ferroelectric NaNO2 was studied in AM05, where its mean atomic volume equals 13.7 A^3/atom. Experiment gives NaNO2 (Imm2) a volume of 13.00 Å³/atom (30 K, diffraction).
Within GW (G0W0@HSE06), ordered Cd0.25Hg0.5Zn0.25Te (P-4m2) (biaxially strained by +2% in the (110) plane, cell otherwise fixed) is found to have a computed bandgap of 0.70 eV.